DFT results

PBEsol run on orthorhombic RuSe2 (Pnnm, No. 58) finished: calculated smallest valence-to-conduction band gap at the same k-point = 1.172 eV
MACE-MPA-0 (machine-learned potential) run on tetragonal Ba2MnO6V (P4/mmm, No. 123) finished: lowest Γ-point phonon frequency excluding acoustic modes (imaginary reported as negative) = -362.4 cm⁻¹
PET-MAD-S 1.6 (machine-learned potential) run on rhombohedral CHfMoSi (R3m, No. 160) finished: lowest Γ-point phonon frequency excluding acoustic modes (imaginary reported as negative) = 150.6 cm⁻¹
r²SCAN run on monoclinic Al2LuScSe6 (P2_1/c, No. 14) finished: crystallographic density Dx = 5.321 g/cm^3, average nearest-neighbor distance = 2.497 Å, lattice parameter along the a axis = 10.00 Å, lattice constant b = 6.816 Å, cell length c = 6.967 Å, lattice angle β of the conventional cell = 100.7 degrees
vdW-DF-cx run on S6Ti2Zr, sheet finished: EA = 5.75 eV
HSE06 run on rhombohedral Al4AsP2Sb (R3m, No. 160) finished: calculated smallest valence-to-conduction band gap at the same k-point = 1.308 eV
SevenNet-0 (machine-learned potential) run on Hg4Se3Te (P3m1) finished: modulus of rigidity (Hill average) = 7.44 GPa, Young's modulus E in the Hill approximation = 20.98 GPa, elastic constant C11 = 47.78 GPa, elastic constant C12 = 36.32 GPa, elastic constant C13 = 31.46 GPa, elastic constant C33 = 58.33 GPa
PW91 run on ordered InTe0.5Se0.5, sheet finished: calculated smallest valence-to-conduction band gap at the same k-point = 1.147 eV
MACE-MPA-0 (machine-learned potential) run on hexagonal Mn3Sn2Zr3 (P-6m2, No. 187) (remark: without LO-TO splitting) finished: maximum zone-center phonon frequency (no LO-TO splitting) = 154 cm⁻¹
PBEsol run on tetragonal CrN (I4/mmm, No. 139), [100], [001] shear strain component = +2.4% finished: largest on-site spin moment = 1.869 μ_B, strain-induced change in total energy = 1.321 meV atom⁻¹, shear stress σs = 2.074 GPa [measured: unstrained CrN (orthorhombic antiferromagnetic, Pnma): ordered moment = 2.36 μB (for Cr, neutron diffraction)]
MACE-MPA-0 (machine-learned potential) run on HfNb2CN2 (I4mm) finished: bulk modulus K = 297 GPa
HSE06@PBE run on hexagonal GaI3O9 (P6_3, No. 173) finished: calculated band gap Eg = 4.67 eV [measured: band gap = 3.94 eV (powder, optical measurement)]
RPBE run on PdNi2Sn (Fm-3m) finished: volume = 14.6 A^3/atom
r²SCAN run on monoclinic GeIn2O7Si (C2/m, No. 12), C2/m-type order, 0% pairs of dissimilar atoms finished: volume = 12.5 A^3/atom
PBE+D3(BJ) run on orthorhombic ordered W0.75Mo0.25Se2 (Imm2, No. 44) (remark: doubtful) finished: me* = 0.48 m_e
PBEsol run on monoclinic O8Si3W (C2, No. 5), -1% axial strain in the [001] direction finished: volume = 16.3 A^3/atom
PBEsol run on tetragonal GeHf4O16SiSn2 (P-4m2, No. 115) finished: volume = 12.1 A^3/atom
PBE run on orthorhombic AgLiNbZr (Pmm2, No. 25), biaxially strained by +1% in the (100) plane finished: volume = 18.5 A^3/atom
PET-OMat-S (machine-learned potential) run on Cr3Si-type Mo3Os, biaxially strained by +2.4% in the (001) plane finished: strain-induced change in total energy = 26.38 meV atom⁻¹, average of the two in-plane principal stresses (tension taken as positive) = 11.50 GPa
PBE run on monoclinic CsInS3 (P2_1/c, No. 14) finished: calculated smallest valence-to-conduction band gap at the same k-point = 2.089 eV
PBEsol run on RbAgCuBr4 (P42/mmc), +2% biaxial strain in the (100) plane, other dimensions held finished: near-Fermi-level density of states (DOS, window half-width ≈ 0.4 eV) = 0.212 states/eV per atom, strain-induced change in total energy = 3.592 meV atom⁻¹, average of the two in-plane principal stresses (tension taken as positive) = 0.771 GPa
LDA run on trigonal ordered In0.5Al0.5N (P3m1, No. 156), biaxially strained by +2% in the (10-10) plane finished: volume = 13.0 A^3/atom
PBEsol+U run on tetragonal HfO6Sr2Zr (I4/m, No. 87), lattice parameters set to Sr2HfTiO6 values finished: calculated smallest valence-to-conduction band gap at the same k-point = 4.033 eV
PET-MAD-S 1.6 (machine-learned potential) run on tetragonal CHf2N (P4/mmm, No. 123), biaxially strained by +3% in the (100) plane finished: strain-induced change in total energy = 30.94 meV atom⁻¹, average of the two in-plane principal stresses (tension taken as positive) = 13.22 GPa